{"compound": "copper iron selenide CuFeSe2", "space_group": "P3m1, #156", "method": "PBEsol", "remark": "doubtful: it includes the strain energy of another functional's geometry", "ΔHf [eV per atom]": -0.03}
{"compound": "tetragonal perovskite PbTiO3", "system": "N-on-O substitution (N_{O}) (1-fold site), 16.7% N", "method": "PBE", "a-axis lattice constant [Å]": 3.807, "cell length c [Å]": 4.743, "average distance from the dopant atom to the nearest neighboring atom [Å]": 1.864, "volume change per atom [%]": -2.387}
{"compound": "intermetallic InAuNiSn", "space_group": "P3m1, #156", "method": "PBEsol", "N(E) within ~0.2 eV of EF [states/eV per atom]": 0.503, "average Fermi velocity [10⁵ m/s]": 7.617}
{"compound": "Ti", "space_group": "Fm-3m", "experimental value": "Ti (P63/mmc): bulk modulus = 105.1 GPa (isothermal)", "method": "PBE", "incompressibility [GPa]": 107}
{"compound": "MnP-type NiSi", "space_group": "Pnma, #62", "system": "(001) surface, 11.3 Å film", "method": "PBE", "N(E) within ~0.2 eV of EF [states/eV per atom]": 0.405}
{"compound": "orthorhombic PdGe", "system": "(010) surface, 8.9 Å film", "method": "CHGNet 0.3.0 (machine-learned potential)", "surface energy σ [J m⁻²]": 0.61}
{"compound": "Li2AgAl", "space_group": "F-43m", "system": "(110) surface, 11.0 Å film", "method": "PBE+D4", "N(E) within ~0.2 eV of EF [states/eV per atom]": 0.389}
{"compound": "ordered Hf0.25Zr0.75N", "space_group": "Imm2, #44", "system": "neutral missing Hf atom (v_{Hf}), 32-atom cell, from the pure elements", "method": "r2SCAN", "E_form [eV]": 4.22}
{"compound": "monoclinic ZrO2", "space_group": "P2_1/c, #14", "system": "(010) surface, 7.9 Å film", "experimental value": "ZrO2 (monoclinic, P21/c): mean surface energy = 1.9 J/m² (surface enthalpy, derived from calorimetric data)", "method": "RPBE", "remark": "doubtful: it includes the strain energy of another functional's geometry", "surface energy σ [J m⁻²]": 2.07}
{"compound": "Mg4ZnCd2O7", "space_group": "Cm", "method": "SevenNet-l3i5 (machine-learned potential)", "modulus of rigidity (Hill average) [GPa]": 67.18, "E_Hill [GPa]": 174.5, "largest normal-mode wavenumber at the simulation cell's Brillouin-zone center [cm^-1]": 551.1, "enthalpy of mixing ΔH_mix from the C2/m end members Mg4Zn3O7 and Mg4Cd3O7 [meV per atom]": 14.29, "Poisson's ratio (Hill)": 0.299, "polycrystalline longitudinal sound velocity [km s⁻¹]": 6.590}
{"compound": "intermetallic InBi", "space_group": "P6_3/mmc, #194", "system": "(10-10) surface, 10.8 Å film", "method": "PET-MAD-S 1.6 (machine-learned potential)", "surface energy σ [J m⁻²]": 0.35}
{"compound": "lithium niobium oxide LiNb2O5", "space_group": "P2/m, #10", "method": "PBEsol", "N(E) within ~0.4 eV of EF [states/eV per atom]": 0.190}
{"compound": "WSTe", "space_group": "P-6m2, #187", "system": "neutral Te on the W site (Te_{W}) (next to 6 S), 24-atom cell, from the pure elements", "method": "LDA", "remark": "doubtful: it includes the strain energy of another functional's geometry", "E_form [eV]": 4.43}
{"compound": "NbSe2", "system": "sheet", "method": "PBEsol", "a-axis lattice constant [Å]": 3.417, "average nearest-neighbor distance ⟨dNN⟩ [Å]": 2.586, "vertical distance between the top and bottom atoms [Å]": 3.343, "average bond length from Se to its 3 closest atoms [Å]": 2.586}
{"compound": "cesium zinc bromide CsZnBr3", "space_group": "P6_3/mmc, #194", "method": "PBE", "remark": "doubtful", "direction-averaged hole mass mh (harmonic mean) [m₀]": 1.706}
{"compound": "γ-MoC", "space_group": "P-6m2", "system": "(11-20) surface, 7.3 Å film", "method": "PBEsol", "remark": "doubtful: it includes the strain energy of another functional's geometry", "surface energy σ [J m⁻²]": 3.80}
{"compound": "Ti5MoN6", "space_group": "C2/m", "system": "(100) surface, 8.9 Å film", "method": "BLYP", "remark": "doubtful: it includes the strain energy of another functional's geometry", "surface energy σ [J m⁻²]": 2.18}
{"compound": "ordered ZnTe0.25Se0.75", "space_group": "R3m, #160", "system": "neutral Zn on the Se site (Zn_{Se}) (site 3 of 3), 32-atom cell", "method": "PBEsol", "mean outward relaxation of the nearest neighbours around the defect [Å]": 0.043, "greatest distance moved by any host atom [Å]": 0.070}
{"compound": "tantalum tungsten nitride Ta3WN4", "space_group": "P-6m2, #187", "system": "neutral missing Ta atom (v_{Ta}) (site 1 of 2), 32-atom cell", "method": "r2SCAN", "mean outward relaxation of the nearest neighbours around the defect [Å]": 0.064, "greatest distance moved by any host atom [Å]": 0.105}
{"compound": "BN", "space_group": "P-6m2, #187", "experimental value": "BN (F-43m): volume = 5.91 Å³/atom (diffraction)", "method": "rev-vdW-DF2", "average volume per atom [Å3/atom]": 8.8}
{"compound": "zirconium nitride ZrN", "space_group": "P6_3/mmc, #194", "system": "C-on-N substitution (C_{N}), 12.5% C", "method": "r2SCAN", "a-axis lattice constant [Å]": 3.200, "cell length c [Å]": 5.501, "average distance from the dopant site to its 6 nearest neighbors [Å]": 2.294, "volume change per atom [%]": 1.045}
{"compound": "magnesium mercury telluride MgHg2Te3", "space_group": "I-4m2, #119", "system": "(100) surface, 6.9 Å film", "method": "PBE", "electron affinity χ [eV]": 4.02}
{"compound": "intermetallic Ru3Ni", "space_group": "P-6m2, #187", "system": "under +1% of biaxial strain in the (0001) plane", "method": "r2SCAN", "N(E) within ~0.4 eV of EF [states/eV per atom]": 1.039}
{"compound": "SbBr3", "space_group": "R-3, #148", "system": "two-dimensional crystal, 4 layers", "method": "r2SCAN+D4", "E_vac − E_VBM [eV]": 6.87}